DFT results

With MACE-MPA-0 (machine-learned potential), we obtain for GaBN2 [P3m1] a lowest optical phonon frequency at Γ (imaginary shown as negative) of 238.1 1/cm.

Calculations on AuAg3 [Pmmn] (uniaxial strain ∥ [010]: +2.4%, transverse dimensions constant) with PBEsol (remark: doubtful) yield a strain energy of 5.380 meV/atom.

Calculations on In5Ga3Te8 [C2] (+1.6% biaxial strain in the (100) plane) with PBEsol yield a cell length a of 11.48 angstrom, a cell parameter along the b axis of 7.072 angstrom, a c of 11.85 angstrom, a volumetric mass density of 6.226 g cm⁻³, an average nearest-neighbor distance ⟨dNN⟩ of 2.811 angstrom and a shortest bond length from In to its first coordination sphere of 2.811 angstrom.

With PBE, we obtain for B2 CoSi a magnetic moment per atom of 0.31 μ_B/atom.

With PBEsol, we obtain for HfTiN2 [Cm] an enthalpy of formation of -1.94 eV per atom.

Calculations on SbB7N8 [Cm] with GFN1-xTB (tight binding) yield a calculated E_gap of 0.54 eV.

With r²SCAN, we obtain for AlBP2 [P3m1] a cell length a of 3.508 angstrom, a c of 17.93 angstrom, a volumetric mass density of 2.599 g cm⁻³, an average nearest-neighbor distance ⟨dNN⟩ of 2.100 angstrom, a shortest bond length from B to its first coordination sphere of 1.982 angstrom and a distance from B to its farthest first-shell neighbor of 2.123 angstrom.

Measurements on ZnF2 (P42/mnm) find a volume of 11.56 Å³/atom (diffraction). With revPBE, we obtain for α-PbO2-type ZnF2 a volume per atom of 12.4 Å³ per atom.